Benchmark for Cs2K2B10O17 (C2/c)

Volume
- calculated, DFT (r2SCAN): 13.41 Å³/atom
- measured: 13.21 Å³/atom (diffraction)